Calculated properties

We ran GAM on monoclinic cobalt metagermanate and found that its max. atomic spin moment m_s is 2.626 μB. In the lab, it shows an ordered moment of 4.39 μB (single crystal, for Co, 3 K, single-crystal neutron diffraction).
When a two-dimensional (2D) nanosheet of In3GaSe4 [Pm] (2 ML) is calculated with DFT-LDA (remark: doubtful), the electron affinity χ is 4.80 eV.